DFT results

Calculations on GeGa2Sb2Te7 (P3m1) with r²SCAN+rVV10 yield a volume per atom of 29.3 Å³ per atom.
As measured, unstrained Bi2Pd (I4/mmm) has a = 3.37, c = 12.96 Å (powder X-ray diffraction). As measured, unstrained Bi2Pd (β, I4/mmm) has a density of 11.87 g/cm³ (X-ray density). With PBE+D3(BJ), we obtain for β-Bi2Pd (-3.6% axial strain in the [110] direction) a unit cell dimension a of 3.339 Å, a lattice parameter c of 12.87 Å, a mass per unit volume of 12.15 g/cc, a mean nearest-neighbour distance of 2.918 Å, a distance from bismuth to the closest atom in its first coordination shell of 2.918 Å and a largest Bi–ligand distance in the first coordination shell of 3.014 Å.
Experimentally, Fe (Im-3m) has a longitudinal speed of sound of 5.96 km/s (bulk (plate) velocity), a transverse speed of sound of 3230 m/s (from measured elastic properties) and a Debye temperature of 453 K (calorimetric, heat capacity Debye fit). With CHGNet 0.3.0 (machine-learned potential), we obtain for bcc Fe (Im-3m) a polycrystalline longitudinal sound velocity of 4.226 km/s, a polycrystalline shear wave velocity of 1.785 km/s and an elastic Debye temperature θD of 266.0 K.
With DFT-PBEsol, we obtain for YScGaN3 (P3m1) a bulk modulus B0 of 195 GPa.